Within SCAN0, Sb at the Bi position (Sb_Bi) in LuBiO₃ (R3c) (25% Sb) is found to have a theoretical widest gap near the Fermi level of 5.266 eV and a theoretical gap between filled and empty levels of 5.266 eV.
Within rVV10, a neutral vacant S site (Va_S) in ZrSSe (P2/m) (24-atom cell) (remark: doubtful: the moment doesn't fit the electron count, so bands are partly filled on this k-mesh) is found to have a theoretical widest gap near the Fermi level of 0.715 eV and a theoretical gap between filled and empty levels of 0.000 eV. Measurements on undoped ZrSSe (alloy, P-3m1) find a band gap of 1.32 eV (optical absorption).
Pd at the Ni position (Pd_Ni) in O1-NiO₂ (1 in 18) was studied in HSE06+D3(BJ), where its theoretical widest gap near the Fermi level equals 2.408 eV and its theoretical gap between filled and empty levels equals 2.408 eV.
Within HISS, HgTe (P3221) is found to have a theoretical widest gap near the Fermi level of 1.709 eV and a theoretical gap between filled and empty levels of 1.709 eV. Measurements on HgTe (F-43m) find a band gap of 0 eV (a semimetal, at an unstated temperature).
A neutral vacant H site (Va_H) in a sheet of H₂Cd₂O₃ (28-atom cell) was studied in PBEsol, where its theoretical widest gap near the Fermi level equals 0.925 eV and its theoretical gap between filled and empty levels equals 0.000 eV.
Within BLYP, P at the O position (P_O) in SrBi₂O₆ (P3̄1m) (1 in 18) is found to have a theoretical widest gap near the Fermi level of 0.449 eV and a theoretical gap between filled and empty levels of 0.000 eV. Measurements on undoped SrBi2O6 (P-31m) find an optical gap of 2.0 eV (diffuse reflectance).
ordered CdSiP₁.₅As₀.₅ (C2) was studied in HSE06, where its theoretical widest gap near the Fermi level equals 1.918 eV and its theoretical gap between filled and empty levels equals 1.918 eV.
A neutral vacant Ba site (Va_Ba) (site 2 of 2) in KBa₄Bi₃O (I4/mcm) (36-atom cell) was studied in r2SCAN+rVV10, where its theoretical widest gap near the Fermi level equals 0.729 eV and its theoretical gap between filled and empty levels equals 0.000 eV.
Within TASK, CdI2-type SiS2 (P-3m1) is found to have a theoretical widest gap near the Fermi level of 2.323 eV and a theoretical gap between filled and empty levels of 2.323 eV.
Within r2SCAN+D3(BJ), Au at the Zn position (Au_Zn) (site 6 of 6) in ordered Hg₀.₂₅Zn₀.₇₅S₀.₇₅Se₀.₂₅ (P3m1) (1 in 18) (remark: doubtful: the moment doesn't fit the electron count, so bands are partly filled on this k-mesh) is found to have a theoretical widest gap near the Fermi level of 0.764 eV and a theoretical gap between filled and empty levels of 0.000 eV.
Within rev-vdW-DF2, Cd at the Ge position (Cd_Ge) in Ge₂As₂Te₅ (P3̄m1) (1 in 8) is found to have a theoretical widest gap near the Fermi level of 0.364 eV and a theoretical gap between filled and empty levels of 0.364 eV.
A neutral Zn-on-Te antisite (site 5 of 6) in Cd4HgZnTe6 (Cm) (36-atom cell) was studied in HSE06, where its theoretical widest gap near the Fermi level equals 1.062 eV and its theoretical gap between filled and empty levels equals 1.062 eV.
Within OFR2, MoSeTe (P63mc) is found to have a theoretical widest gap near the Fermi level of 0.764 eV and a theoretical gap between filled and empty levels of 0.764 eV.
Sr at the Ba position (Sr_Ba) in BaSO₄ (Pnma) (1 in 8) was studied in HSE06, where its theoretical widest gap near the Fermi level equals 8.040 eV and its theoretical gap between filled and empty levels equals 8.040 eV.
Within r2SCANh, åkermanite-type Sr₂CuSi₂O₇ (remark: doubtful) is found to have a theoretical widest gap near the Fermi level of 2.742 eV.
Within r2SCAN, a neutral Sr vacancy in SrBi2ZrO6 (R3) (40-atom cell) is found to have a theoretical widest gap near the Fermi level of 2.143 eV and a theoretical gap between filled and empty levels of 2.143 eV.